We ran HISS on CuAuC<sub>8</sub>N<sub>6</sub> (Cm) and found that its calculated band gap is 4.93 eV.
When ZnCd<sub>2</sub>Se<sub>3</sub> (P3m1) (uniaxial strain ε = -3% along [0001]) is calculated with TASK, the calculated band gap is 2.04 eV. Measurements on unstrained ZnCd2Se3 (alloy, P63mc) find a band gap of 1.99 eV (295 K, photoluminescence).
When BAl<sub>3</sub>Sb<sub>4</sub> (R3m) (0.5 GPa) is calculated with HSE06 (remark: doubtful), the calculated band gap is 0.21 eV.
When MgYScHfO<sub>6</sub> (R3) (under biaxial strain of -2.4% in the (0001) plane) is calculated with DD-r2SCANH, the calculated band gap is 7.56 eV.
We ran HISS on VMoF<sub>6</sub> (R-3) (uniaxial strain ε = +1.5% along [11-20]) and found that its calculated band gap is 3.76 eV.
We ran HISS on LiFeBr<sub>4</sub> (I-4) and found that its calculated band gap is 3.74 eV.
When zinc-blende BP (F-43m) (-1.2% biaxial strain in the (111) plane) is calculated with evGW0@PBEsol, the calculated band gap is 1.95 eV. In experiments on unstrained BP (F-43m), the band gap is 2.0 eV (298 K).
We ran RS-DDH on CaPbCdO<sub>2</sub>ICl (Cm) and found that its calculated band gap is 4.49 eV.
We ran revPBE0 on Mg<sub>3</sub>Zn<sub>3</sub>S<sub>2</sub>Se<sub>4</sub> (Cm) (uniaxially strained by +2% along [010], zero transverse strain) and found that its calculated band gap is 3.70 eV.
We ran TASK on gallium(II) sulfide (GaS) (R-3m) and found that its calculated band gap is 2.68 eV. In the lab, GaS (3-layer polytype, R-3m) shows a band gap of 2.55 eV (film, room-temperature photoluminescence).
When Sn7C (Pmm2) (+1.5% uniaxial strain along [001], other dimensions held) is calculated with HSE06, the calculated band gap is 0.00 eV.
When Ta<sub>3</sub>TiC<sub>2</sub> (Pm) is calculated with rev-vdW-DF2, the calculated band gap is 0.00 eV.
When In<sub>2</sub>AlP<sub>2</sub>As (P3m1) (under biaxial strain of -3% in the (0001) plane) is calculated with r2SCAN, the calculated band gap is 1.50 eV.
We ran PBEsol on Ba<sub>2</sub>Sr<sub>2</sub>AsSbBr<sub>2</sub> (P2/m) and found that its calculated band gap is 0.78 eV.
We ran PBEsol+DMFT on CoCuAl<sub>2</sub> (Cmme) (constrained to the IrCuAl<sub>2</sub> lattice) and found that its calculated band gap is 0.00 eV.
We ran LDA on Sr<sub>2</sub>Au<sub>3</sub>Ge (R-3m) (under biaxial strain of +0.75% in the (0001) plane) and found that its calculated band gap is 0.00 eV.